Computed values

formula  space group  system  method  lattice constant a [Å]  lattice constant b [Å]  lattice constant c [Å]  lab value
Y2B3C2  Cmmm  axes a < c < b  r2SCAN  3.396  13.698  3.642  a = 3.405, b = 13.765, c = 3.631 Å (diffraction, on the paper's own axes)